[GGA-PBE] Pb3ZrTi2O9 [Cmm2], at 5 GPa (remark: without LO-TO splitting): highest-frequency Γ mode without LO–TO splitting = 766 1/cm
[GGA-PBEsol] 2H-GaAs, -2% biaxial strain in the (10-10) plane (remark: without LO-TO splitting): highest-frequency Γ mode without LO–TO splitting = 273 1/cm; vs experiment: GaAs (P63mc): highest zone-centre phonon = 267 cm⁻¹ (nanostructure, Raman scattering at room temperature)